* Gd2Mn2O7 in Imma: r²SCAN+U highest magnetic moment on any atom 6.87 Bohr magnetons, saturation magnetization 1.87 T, energy gain of the FM state over the most stable alternative spin configuration 2 meV per magnetic atom
* O'3-NaNiO2 in C2/m: r²SCAN+U highest magnetic moment on any atom 0.99 Bohr magnetons, saturation magnetization 0.00 T, energy gain of the FM state over the most stable alternative spin configuration -4 meV per magnetic atom; vs experimental value: ordered moment = 1 μB (monoclinic Jahn-Teller distorted layered structure, powder, for Ni, neutron diffraction)
* Cr3O8 in C2/m: r²SCAN+U+rVV10 highest magnetic moment on any atom 1.63 Bohr magnetons, saturation magnetization 0.00 T, energy gain of the FM state over the most stable alternative spin configuration -2 meV per magnetic atom
* Y2AgIn2 in P21/m: DFT (r2SCAN) (remark: the magnetic order is undecided) highest magnetic moment on any atom 0.08 Bohr magnetons, saturation magnetization 0.01 T, absolute DOS spin polarization at EF 15 %, energy gain of the FM state over the most stable alternative spin configuration 3 meV per magnetic atom
* BaNi2HfO6 in P1: r²SCAN+U (remark: the magnetic order is undecided) highest magnetic moment on any atom 1.70 Bohr magnetons, saturation magnetization 0.05 T, energy gain of the FM state over the most stable alternative spin configuration -34.5 meV per magnetic atom
* GeV3OS4 in Amm2: r²SCAN+rVV10 highest magnetic moment on any atom 1.98 Bohr magnetons, saturation magnetization 0.00 T, absolute DOS spin polarization at EF 0.00 %, energy gain of the FM state over the most stable alternative spin configuration -232 meV per magnetic atom
* ZrNbMn3Si in P-3m1: DFT (r2SCAN) highest magnetic moment on any atom 2.67 Bohr magnetons, saturation magnetization 0.24 T, absolute DOS spin polarization at EF 10 %, energy gain of the FM state over the most stable alternative spin configuration -71 meV per magnetic atom
* Ir3O5 in C2/c: DFT (r2SCAN) (remark: the magnetic order is undecided) highest magnetic moment on any atom 0.11 Bohr magnetons, saturation magnetization 0.07 T, absolute DOS spin polarization at EF 2 %, energy gain of the FM state over the most stable alternative spin configuration 3 meV per magnetic atom
* LaMn3Au2 in P6/mmm: DFT (r2SCAN) (remark: the magnetic order is undecided) highest magnetic moment on any atom 4.08 Bohr magnetons, saturation magnetization 0.00 T, absolute DOS spin polarization at EF 0.00 %, energy gain of the FM state over the most stable alternative spin configuration -110 meV per magnetic atom
* AlMo3O6 in R-3: DFT (r2SCAN) (remark: the magnetic order is undecided) highest magnetic moment on any atom 0.57 Bohr magnetons, saturation magnetization 0.00 T, absolute DOS spin polarization at EF 0.00 %, energy gain of the FM state over the most stable alternative spin configuration -3.8 meV per magnetic atom
* RhOSe in P21/c: r²SCAN+rVV10 (remark: the magnetic order is undecided) highest magnetic moment on any atom 0.32 Bohr magnetons, saturation magnetization 0.00 T, absolute DOS spin polarization at EF 0.00 %, energy gain of the FM state over the most stable alternative spin configuration -3 meV per magnetic atom
* Mn2NF in Pna21: DFT (r2SCAN) highest magnetic moment on any atom 3.60 Bohr magnetons, saturation magnetization 0.00 T, energy gain of the FM state over the most stable alternative spin configuration -366 meV per magnetic atom
* Y2VTe5 in Pbcm: r²SCAN+rVV10 highest magnetic moment on any atom 2.33 Bohr magnetons, saturation magnetization 0.00 T, absolute DOS spin polarization at EF 0.00 %, energy gain of the FM state over the most stable alternative spin configuration -28 meV per magnetic atom
* Mn2Sc2Se5 in C2/m: r²SCAN+rVV10 highest magnetic moment on any atom 4.35 Bohr magnetons, saturation magnetization 0.00 T, energy gain of the FM state over the most stable alternative spin configuration -41 meV per magnetic atom
* NaCaNi2Ti8N12 in Pmma: DFT (r2SCAN) (remark: the magnetic order is undecided) highest magnetic moment on any atom 0.72 Bohr magnetons, saturation magnetization 0.00 T, absolute DOS spin polarization at EF 0.00 %, energy gain of the FM state over the most stable alternative spin configuration -1 meV per magnetic atom
* NaTlRhMo2O3(PO4)3 in P1: r²SCAN+U highest magnetic moment on any atom 0.82 Bohr magnetons, saturation magnetization 0.08 T, energy gain of the FM state over the most stable alternative spin configuration 25 meV per magnetic atom